Calculated properties

Q: What does r2SCAN give for Ca2 N2 Zn1 [C2/m]?
A: The bulk modulus is 68 GPa.

Task: estimate the r2SCAN+U result for nickelblödite (Na2Ni(SO4)2·4H2O).
Answer: bulk modulus 40 GPa

Task: estimate the r2SCAN result for Ba1 Ni1 Se2 [P4/nmm].
Answer: bulk modulus 44 GPa

Task: estimate the r2SCAN result for Ir2 Mn1 V1 [P4/mmm].
Answer: bulk modulus 239 GPa

Q: What does r2SCAN+U+rVV10 give for Cr1 F10 Sb1 [P21/c]?
A: The bulk modulus is 17 GPa.

Task: estimate the r2SCAN result for Ba1 Ni1 S2 [Cmcm].
Answer: bulk modulus 49 GPa

Task: estimate the r2SCAN result for SrGa4Al3 [P4/mmm].
Answer: bulk modulus 60 GPa

Task: estimate the r2SCAN result for CaPd4Ag [F-43m].
Answer: bulk modulus 120 GPa

Q: What does r2SCAN give for PrMgSn [I4/mmm]?
A: The bulk modulus is 56 GPa.

Task: estimate the r2SCAN result for MnRh3Al2 [P-3m1].
Answer: bulk modulus 202 GPa

Task: estimate the r2SCAN result for Al2 Ga1 V1 [I-4m2].
Answer: bulk modulus 133 GPa

Q: What does r2SCAN give for CrP4 [C2/m]?
A: The bulk modulus is 101 GPa.
Experiment gives CrP4 (C2/c) a bulk modulus of 132.3 GPa (powder, X-ray diffraction in a diamond anvil cell).

Q: What does r2SCAN give for Ge1 Ni1 Rh2 [Fm-3m]?
A: The bulk modulus is 223 GPa.

Q: What does r2SCAN give for Hf3 Ni2 Zn3 [P-62m]?
A: The bulk modulus is 134 GPa.

Q: What does r2SCAN give for B4 H4 K2 O9 [Pbcn]?
A: The bulk modulus is 32 GPa.

Task: estimate the r2SCAN result for Al1 Cu2 In1 S4 [I-4].
Answer: bulk modulus 80 GPa

Q: What does r2SCAN give for Co4 Mn3 Sb1 [I4/mmm]?
A: The bulk modulus is 192 GPa.

Task: estimate the r2SCAN result for Y4CoPd3 [Pmm2].
Answer: bulk modulus 81 GPa

Q: What does r2SCAN give for Cr2 Ga1 K1 O8 [C2/m]?
A: The bulk modulus is 34 GPa.

Q: What does r2SCAN give for Y2B5 [P21/c]?
A: The bulk modulus is 131 GPa.

Task: estimate the r2SCAN result for In2 Nb1 Ti3 [Cmmm].
Answer: bulk modulus 117 GPa

Q: What does r2SCAN+rVV10 give for La6YTe8 [Fm-3m]?
A: The bulk modulus is 52 GPa.

Q: What does r2SCAN give for Ge1 Si1 Ti2 Zr2 [P4mm]?
A: The bulk modulus is 132 GPa.

Task: estimate the r2SCAN result for Cu1 Ga6 Mg2 [C2/m].
Answer: bulk modulus 69 GPa